Simulation summary

According to SevenNet-l3i5 (machine-learned potential), LuAl3O6 (R3) has a stiffness matrix element C44 of 98.94 GPa, a Hill-averaged Poisson ratio of 0.275, an isotropic aggregate V_P of 7.376 km s⁻¹, a S-wave velocity of the polycrystalline material of 4.112 km s⁻¹ and a Debye temperature derived from elastic moduli of 638.3 K.

Measurements on Pt (Fm-3m) find a C44 of 76 GPa (fcc), a Poisson's ratio of 0.39 (298 K), a longitudinal speed of sound of 3.96 km/s (298 K), a transverse speed of sound of 1.72 km/s and a Debye temperature of 234 K (bulk value, not surface). At the LAK level, face-centered cubic platinum shows a stiffness matrix element C44 of 28.90 GPa, a Hill-averaged Poisson ratio of 0.436, an isotropic aggregate V_P of 3.498 km s⁻¹, a S-wave velocity of the polycrystalline material of 1.178 km s⁻¹ and a Debye temperature derived from elastic moduli of 158.2 K.